First-principles data

compound & symmetry & system & functional & remark & result & measured \\
\hline
rock-salt TlBr & Fm-3m & - & PET-OMAD-S (machine-learned potential) & - & atomic volume 35.2 Å^3/atom & TlBr (Pm-3m): volume = 31.52 Å³/atom (diffraction) \\
SrMnTiSe4 & Imma & +3% biaxial strain in the (001) plane, other dimensions held & PBEsol & - & electronic DOS in a window of about ±0.4 eV centered on the Fermi energy 0.275 states/eV per atom; spin polarisation in the vicinity of the Fermi level 55.08 %; largest atomic spin magnetic moment 4.151 μB; ΔE vs. the undeformed cell 14.39 meV atom⁻¹; mean in-plane stress (negative in compression) 2.925 GPa & - \\
wurtzite InP & P6_3mc & +2% biaxial strain in the (0001) plane & GFN1-xTB (tight binding) & - & ΔE vs. the undeformed cell 8.183 meV atom⁻¹; mean in-plane stress (negative in compression) 2.424 GPa & - \\
Al6N5P & Cm & - & PET-OMat-S (machine-learned potential) & - & E_f -1.17 eV/atom & - \\
wurtzite MgO & - & on the lattice of ZnO & B3LYP & - & calculated E_gap 5.81 eV & unstrained MgO (Fm-3m): band gap = 7.77 eV (reflectance) \\
Pb2MnHgO4 & P4/mmm & - & vdW-DF-C09 & - & largest atomic spin magnetic moment 2.498 μB & - \\
CdZnO2 & P3m1 & +2.25% biaxial strain in the (0001) plane, other dimensions held & PET-OMat-S (machine-learned potential) & - & ΔE vs. the undeformed cell 9.505 meV atom⁻¹; mean in-plane stress (negative in compression) 4.445 GPa & - \\
Pd6GeSi2 & P-62m & +1% biaxial strain in the (0001) plane & r2SCAN+rVV10 & - & calculated E_gap 0.00 eV & - \\
ZnAg2O2 & P2_1/c & -1% biaxial strain in the (100) plane & PET-OMat-S (machine-learned potential) & - & ΔE vs. the undeformed cell 1.019 meV atom⁻¹; mean in-plane stress (negative in compression) -1.065 GPa & - \\
orthorhombic LuLaO3 & - & -0.8% biaxial strain in the (010) plane & MACE-MPA-0 (machine-learned potential) & - & ΔE vs. the undeformed cell 1.561 meV atom⁻¹; mean in-plane stress (negative in compression) -2.155 GPa & - \\
CuFeV4O12 & P-1 & -0.5% uniaxial strain along [100] & LDA & - & net magnetization 0.28 μB/atom & - \\
Pb2SSe & R-3m & - & PBE & - & E_f -0.55 eV/atom & - \\
cubic BP & - & - & HSE03 & - & calculated Eg^dir 4.147 eV & BP (F-43m): smallest direct gap = 4.25 eV (film, photo- and electroreflectance) \\
Fe5Y & P6/mmm & -3% biaxial strain in the (0001) plane & r2SCAN & - & electronic DOS in a window of about ±0.2 eV centered on the Fermi energy 0.666 states/eV per atom; spin polarisation in the vicinity of the Fermi level -3.06 %; largest atomic spin magnetic moment 2.453 μB & - \\
Zn3AuNi3Pt & P-4m2 & - & PBE & doubtful: the average over energy may be far from the value at the Fermi level itself, and can even change the other way & electronic DOS in a window of about ±0.2 eV centered on the Fermi energy 0.665 states/eV per atom & - \\
ZrTiVN3 & P3m1 & - & PBE & - & cell parameter a 3.073 Å; lattice parameter c 7.442 Å; crystal density 6.332 g/cm3; nearest-neighbor distance averaged over all atoms 2.143 Å & - \\
rutile MoO2 & P4_2/mnm & - & AM05 & - & net magnetization 0.58 μB/atom & - \\
Cd4SeTe3 & I-42m & - & r2SCAN & - & conduction-band effective mass 0.09 mₑ & - \\
CaCu5-type Pt5Nd & - & - & PBEsol & - & atomic volume 18.0 Å^3/atom & volume = 18.12 Å³/atom (diffraction) \\
rock salt RbBr & - & - & r2SCAN & - & melting temperature Tm 854.5 K & melting point = 680 °C (B1) \\
Zr2Ti3N5 & I4/mmm & +0.75% biaxial strain in the (001) plane & PBEsol & - & strain perpendicular to the (001) plane -0.335 % & - \\
Al2GaScO6 & R3 & R3 order with 38% unlike pairs & PBE & - & calculated E_gap 4.71 eV & - \\
fluorite-type Al2Pt & - & - & EAM (force field) & - & atomic volume 16.9 Å^3/atom & volume = 17.20 Å³/atom (diffraction) \\
hexagonal GeSb4Te7 & - & - & LDA & - & atomic volume 30.0 Å^3/atom & - \\